DFT results

When Cd3Sb16Sn8VZn4 (space group P1) is calculated with HSE06 hybrid DFT, the theoretical electronic band gap is 0.3 eV.
When Ga32O47Te (space group C2) is calculated with B3LYP, the theoretical electronic band gap is 2.8 eV.
When ordered Mg0.5Hg0.5Te0.75Se0.25 (space group C2) is calculated with r2SCAN+rVV10, the theoretical electronic band gap is 1.2 eV.
When K2O7Sn3 (space group Pnma) is calculated with HSE06 hybrid DFT, the theoretical electronic band gap is 3.6 eV.
When PdSb2 (palladium diantimonide) (space group Pa-3) is calculated with r2SCAN meta-GGA, the theoretical electronic band gap is 0.0 eV. Experimentally, it has a band gap of 0 eV (a metal, no gap).
When SeTe2Zn3 (space group Cc) is calculated with r2SCAN+rVV10, the theoretical electronic band gap is 1.7 eV.
We ran r2SCAN meta-GGA on Ni7P4 (space group P-6m2) and found that its theoretical electronic band gap is 0.0 eV.
We ran HSE06 hybrid DFT on AlMgO4Sc (space group R3m) and found that its theoretical electronic band gap is 6.1 eV.
We ran r2SCAN meta-GGA on Lu2S3 (space group Fddd) (no spin) and found that its theoretical electronic band gap is 2.0 eV. Experiment gives Lu2S3 (R-3c) a band gap of 3.44 eV (295 K, optical absorption edge).
When pyrite-type GeN2 is calculated with an optimally tuned hybrid with spin-orbit coupling, the theoretical electronic band gap is 3.9 eV.
When bixbyite indium oxide is calculated with evGW0, the theoretical electronic band gap is 3.0 eV. As measured, it has a band gap of 2.7 eV.
When C3TaZr2 (space group I4/mmm) is calculated with GGA-PBEsol, the theoretical electronic band gap is 0.0 eV.
We ran r2SCAN meta-GGA on HfCoSn (space group F-43m) (no spin) and found that its theoretical electronic band gap is 0.0 eV.
We ran r2SCAN meta-GGA on ordered W0.8Mo0.2 (space group R-3m) and found that its theoretical electronic band gap is 0.0 eV.
We ran HSE06 hybrid DFT on AuLaO3 (space group C2/m) and found that its theoretical electronic band gap is 3.5 eV.
When CoI12Tb7 (space group R-3) is calculated with HSE06 hybrid DFT (remark: 4f levels left out), the theoretical electronic band gap is 0.6 eV.
When rock-salt strontium telluride is calculated with HSE06 hybrid DFT, the theoretical electronic band gap is 2.5 eV. In experiments on it, the smallest direct gap is 3.6 eV (optical spectroscopy).
When SiO2 (space group I-42d) is calculated with HSE06 hybrid DFT, the theoretical electronic band gap is 7.7 eV. In the lab, SiO2 (quartz, P3121) shows a band gap of 9.0 eV (approximate).
When Au2BaGeSe4 (space group I222) is calculated with HSE06 hybrid DFT, the theoretical electronic band gap is 1.5 eV.
We ran GW (G0W0 from r2SCAN) on Na2HPO3·5H2O (space group Pmn21) and found that its theoretical electronic band gap is 9.0 eV.
We ran HSE06 hybrid DFT on TaON (tantalum oxynitride) (space group C2/m) and found that its theoretical electronic band gap is 3.4 eV. Experiment gives it an optical gap of 2.15 eV (roughly, at an unstated temperature).
We ran HSE06 hybrid DFT on BaF5Rh (space group C2/c) and found that its theoretical electronic band gap is 2.9 eV.
When BaLi2Se4Si (space group I-42m) is calculated with HSE06 hybrid DFT, the theoretical electronic band gap is 2.9 eV. Measurements on it find a band gap of 2.47 eV (tetragonal).
When NdO6RuSr2 (space group C2/m) is calculated with HSE06 hybrid DFT (remark: 4f levels left out), the theoretical electronic band gap is 2.5 eV.
We ran DD-RSH-CAM with spin-orbit coupling on ordered Mg0.5Cd0.5O (space group P3m1) and found that its theoretical electronic band gap is 3.6 eV.
We ran HSE06+D3 on AlLiSeTe (space group Cc) and found that its theoretical electronic band gap is 3.2 eV.
When CrSi2-type tantalum digermanide (no spin) is calculated with r2SCAN meta-GGA, the theoretical electronic band gap is 0.0 eV. Experimentally, TaGe2 (C40, P6222) has a band gap of 0 eV (a metal, no gap).
We ran HSE06 hybrid DFT on GeSe2 (germanium diselenide) (space group Fdd2) and found that its theoretical electronic band gap is 2.5 eV. As measured, GeSe2 (amorphous) has an optical gap of 2.2 eV (optical absorption).
When CaCdHf2O6 (space group R3) is calculated with DD-r2SCANH with spin-orbit coupling, the theoretical electronic band gap is 6.4 eV.
We ran r2SCAN meta-GGA on CaMg3GeN4 (space group Cm) and found that its theoretical electronic band gap is 1.6 eV.
When (NSeS)(NS2)7(AsF6)8 (space group Cm) is calculated with rev-vdW-DF2, the theoretical electronic band gap is 2.1 eV.
When CaMo4Na3O16Tb (space group P-1) is calculated with r2SCAN meta-GGA (remark: 4f levels left out), the theoretical electronic band gap is 4.2 eV.